Calculated properties

Mg6GeO8 in Fm-3m / PBEsol / wavenumber of the lowest-lying optical phonon at the Brillouin zone centre (negative if imaginary): 204.7 cm⁻¹ / orientationally averaged electronic relative permittivity ε_r,∞: 3.229 / direction-averaged lattice contribution to the thermal conductivity at 300 K: 13.83 W m⁻¹ K⁻¹ / isotopically pure lattice thermal conductivity κ_pure at 300 K, averaged over x, y and z: 14.21 W m⁻¹ K⁻¹ / static refractive index n(0) averaged over directions: 1.797 / extraordinary minus ordinary refractive index: 0.000
nickel tin antimonide NiSnSb in Pmn2₁ / r2SCAN / electronic DOS in a window of about ±0.2 eV centered on the Fermi energy: 0.288 states/eV per atom / isotropically averaged Drude plasma energy: 4.927 eV / ρ × λ (directional average): 17.33 10⁻¹⁶ Ω m²
Ba₂MgS₂Br₂ in I4/mmm / TPSSh / theoretical direct gap E_g,dir: 3.616 eV
Ti₂Ag₂Cu₂InAl in P-4m2 / r2SCAN / cell volume per atom: 16 Å3/atom
HfNiGa intermetallic in I4mm / PBEsol / wavenumber of the lowest-lying optical phonon at the Brillouin zone centre (negative if imaginary): 124.7 cm⁻¹ / phonon resistivity ρ_ph perpendicular to c at T = 300 K: 43.37 micro-ohm cm / phonon contribution to the c-axis resistivity at 300 K: 51.28 micro-ohm cm / λ: 0.996 / electron mean free path at 300 K: 2.341 nm
Y₂Sc₂CSb₂ in I4/mmm / SCAN / electronic DOS in a window of about ±0.2 eV centered on the Fermi energy: 0.893 states/eV per atom
Cd₃ZnS₂Se₂ in R3m / r²SCAN+D3(BJ)-ATM / cell volume per atom: 25 Å3/atom
Be2PN3 in Cmc21, +1.5% uniaxial strain along [001], other dimensions held / HISS / theoretical bandgap: 7.1 eV
LaSnSbO₆ in P312 / HSE06 / theoretical bandgap: 5.0 eV
Sr₂CuO₂I in R-3m / r2SCAN / compression modulus: 50 GPa
Ti₆HfNb₂In₃ intermetallic in Cmmm / PET-OMat-S (machine-learned potential) (remark: without LO-TO splitting) / top zone-centre optical mode: 238 cm⁻¹
Zn₂Y₂Cu₂As₃P in Cm, -1% biaxial strain parallel to (001) / r²SCANh+SOC / theoretical direct gap E_g,dir: 0.404 eV / strain-induced change in total energy: 1.644 meV atom⁻¹ / mean in-plane stress σ_∥ (positive = tensile): -1.398 GPa
BaAg₂Sn intermetallic in R-3m / PBEsol / ρ × λ (directional average): 22.28 10⁻¹⁶ Ω m² / basal-plane ρλ: 17.40 10⁻¹⁶ Ω m² / out-of-plane (c-axis) ρλ product: 50.78 10⁻¹⁶ Ω m² / Poisson's ratio ν_H in the Hill approximation: 0.289 / longitudinal sound velocity v_l (polycrystalline): 3.164 km/s / polycrystalline shear wave velocity: 1.724 km/s
monoclinic bismuth trioxide, +0.8% biaxial strain parallel to (001) / MS0 / theoretical bandgap: 2.5 eV; vs experiment: unstrained Bi2O3 (α, monoclinic, P21/c): band gap = 2.85 eV
W₂VSi₂Ge in Cmmm / r2SCAN / density: 10.63 g/cm³ / mean nearest-neighbour (NN) spacing: 2.509 angstrom / lattice parameter along the a axis: 3.286 angstrom / unit-cell edge length b: 4.469 angstrom / c-axis lattice parameter: 11.64 angstrom / mean bond length between the W site and its 12 nearest neighbours: 2.790 angstrom
SnHfSi2O8 in C2/m / r2SCAN / m_e*: 0.43 mₑ
zirconium tin sulfide ZrSn₂S₆ in R-3 / QSGW / theoretical direct gap E_g,dir: 2.211 eV
SnGe₅S₂Te₄ in Cm / revM06 / theoretical bandgap: 1.9 eV
lanthanum lutetium oxide in P6₃/mmc / r2SCAN / cell volume per atom: 16 Å3/atom
Sn2TiO4 in P-3m1 / HSE06 / ΔE_f: -1.7 eV per atom
Cs₂K₂OAt₂ in I4/mmm / PBE0 / wavenumber of the lowest-lying optical phonon at the Brillouin zone centre (negative if imaginary): 27.44 cm⁻¹
cesium indium oxide CsInO₂ in R-3m / WC / cell volume per atom: 17 Å3/atom
33R-carborundum, +0.5% biaxial strain parallel to (11-20) / DD-r²SCANH / theoretical direct gap E_g,dir: 4.388 eV; vs experiment: unstrained SiC (3C, F-43m): smallest direct gap = 6.0 eV (298 K)
A15 Nb₃Si / LDA / cell volume per atom: 16 Å3/atom; vs experiment: Nb3Si (Pm-3m): volume = 18.79 Å³/atom (diffraction)
L21 HfNi₂Ga / r2SCAN / electronic DOS in a window of about ±0.2 eV centered on the Fermi energy: 0.666 states/eV per atom / ⟨v_F⟩: 3.717 10⁵ m/s / isotropically averaged Drude plasma energy: 4.372 eV / ρ × λ (directional average): 10.21 10⁻¹⁶ Ω m²
Al₄As₃Sb in Pmm2, at p = 6 GPa / DSH / theoretical bandgap: 1.4 eV
lithium platinate in C2/m / r2SCAN (remark: doubtful: two programs disagree under PBEsol) / hole effective mass (harmonic mean over directions): 2.182 mₑ
NbRuNiAl intermetallic in I-4m2 / HSE06 / C33: 318.7 GPa / C44: 107.5 GPa / Poisson's ratio ν_H in the Hill approximation: 0.326 / longitudinal sound velocity v_l (polycrystalline): 6.355 km/s / polycrystalline shear wave velocity: 3.231 km/s / Debye temperature from elastic constants: 448.8 K
Mg3Cd3Se2Te4 in P3m1, -0.5% biaxial strain in the (0001) plane / LDA / strain-induced change in total energy: 0.378 meV atom⁻¹ / mean in-plane stress σ_∥ (positive = tensile): -0.386 GPa
Ca₂AgPt₃ intermetallic in R-3m / HSE06 / ΔE_f: -0.8 eV per atom
Sb₄O₂S₂TeSe in Cm, -2% uniaxial strain parallel to [010] / r²SCAN+D3(BJ)+SOC / theoretical direct gap E_g,dir: 0.746 eV
CsRbTe2 in Pmc21 / r2SCAN / total (electronic + ionic) dielectric constant: 8